Computed values

Crystal, Space group, Functional, Atomic volume [A^3/atom], experiment
rock-salt magnesium selenide, #225, PBE, 20.8, -
Pb₃Sn₂S₂Te₃, #5, LDA, 28.5, -
In₃GaN₃As, #38, PET-OMat-S (machine-learned potential), 17.8, -
zinc-blende aluminum phosphide, #216, r²SCAN, 20.5, -
MgZnCd₄Te₆, #8, PBEsol, 32.9, -
zinc-blende gallium phosphide, #216, PET-OMat-S (machine-learned potential), 20.9, volume = 20.24 Å³/atom (diffraction)
MgZnO₂, #123, MACE-MPA-0+D3(BJ) (machine-learned potential), 9.7, -
LiGe, #88, PET-OMAD-S (machine-learned potential), 16.7, "volume = 17.23 Å³/atom (293 K, diffraction)"
α2-Ti₃Ga, -, SevenNet-l3i5 (machine-learned potential), 16.3, volume = 16.54 Å³/atom (diffraction)
HfCoGa, #189, PBEsol, 14.7, -
Na2Mg2SbAs, Pmma, PET-MAD-S 1.6 (machine-learned potential), 25.0, -
HfZrSn₂Si₄O₁₆, #115, PBE, 11.1, -
NaLi₃C₂O₆, #12, PBEsol, 10.3, -
RuNiSi2, P21, PBEsol, 12.0, -
Ni2AlSb, Pmn21, PBE, 14.9, -
PdPtGeSi, Cm, MACE-MPA-0 (machine-learned potential), 15.8, -
BaCaF₂Cl₂, #74, WC, 20.2, -
B3 aluminum antimonide, -, PET-OMat-S+D3(BJ) (machine-learned potential), 29.1, volume = 28.86 Å³/atom (diffraction)
BiCl₃ (bismuth chloride), #221, PBEsol, 38.7, BiCl3 (Pna21): volume = 27.58 Å³/atom (diffraction)
InGaSe2, P-3m1, MACE-MPA-0+D3(BJ) (machine-learned potential), 27.5, -
β-silicon carbide, -, LDA, 10.2, volume = 10.35 Å³/atom (diffraction)
ScGaBiAlO₆, #146, MACE-MPA-0 (machine-learned potential), 11.3, -
ScAlN₂, #123, PBEsol, 9.9, -
NaCoF4, Cmmm, PBEsol+U, 12.8, -